crystal; symmetry; method; result; experimental value
SiSSe; P3m1; PBE+D3(BJ); "isotropic shear modulus μ (Hill approximation) 31.71 GPa; VRH-averaged elastic modulus E 76.94 GPa; elastic modulus C12 41.20 GPa; elastic modulus C13 9.05 GPa; elastic modulus C33 37.77 GPa"; -
KCrS2; R-3m; DFT-r2SCAN; "isotropic shear modulus μ (Hill approximation) 39.29 GPa; VRH-averaged elastic modulus E 97.12 GPa; elastic modulus C11 125.2 GPa; elastic modulus C12 31.34 GPa; elastic modulus C13 33.01 GPa; elastic modulus C33 107.7 GPa"; -
TiRuO4; P-42_1m; SevenNet-0 (machine-learned potential); "isotropic shear modulus μ (Hill approximation) 68.44 GPa; VRH-averaged elastic modulus E 186.3 GPa; elastic modulus C11 258.1 GPa; elastic modulus C12 203.9 GPa; elastic modulus C13 191.3 GPa; elastic modulus C33 331.9 GPa"; -
ordered Sc0.5Ga0.25Al0.25N; P4/mmm; DFT-PBEsol; "isotropic shear modulus μ (Hill approximation) 159.0 GPa; VRH-averaged elastic modulus E 383.6 GPa; elastic modulus C11 461.3 GPa; elastic modulus C12 66.82 GPa; elastic modulus C13 131.7 GPa"; -
Ru2PtNi; Cmmm; PET-OMat-S (machine-learned potential); "isotropic shear modulus μ (Hill approximation) 126.6 GPa; VRH-averaged elastic modulus E 325.6 GPa; Poisson's ratio from the Hill-averaged bulk and shear moduli 0.286; longitudinal sound velocity v_l (polycrystalline) 5.513 km s⁻¹; polycrystalline shear wave velocity 3.019 km s⁻¹; Debye temperature Θ_D from the average sound velocity 419.6 K"; -
Al2CO; F-43m; SevenNet-l3i5+D3(BJ) (machine-learned potential); "isotropic shear modulus μ (Hill approximation) 62.77 GPa; VRH-averaged elastic modulus E 165.4 GPa; max. Γ phonon freq. (computed cell) 784.1 1/cm; energy relative to the R3m ordering 7.676 meV atom⁻¹"; -
hexagonal diamond (C); -; GFN1-xTB (tight binding); "isotropic shear modulus μ (Hill approximation) 513.4 GPa; VRH-averaged elastic modulus E 1164 GPa; elastic modulus C11 1258 GPa; elastic modulus C12 215.1 GPa; elastic modulus C13 94.84 GPa; elastic modulus C33 1437 GPa"; "C (Fd-3m): shear modulus = 535.1 GPa (single crystal, 0 K); C (diamond, Fd-3m): Young's modulus = 1141 GPa (indenter tip)"
FeNi2Cu; R3m; MACE-MPA-0 (machine-learned potential); "isotropic shear modulus μ (Hill approximation) 68.74 GPa; VRH-averaged elastic modulus E 181.3 GPa; elastic modulus C11 292.5 GPa; elastic modulus C12 120.5 GPa; elastic modulus C13 91.00 GPa; elastic modulus C33 312.2 GPa"; -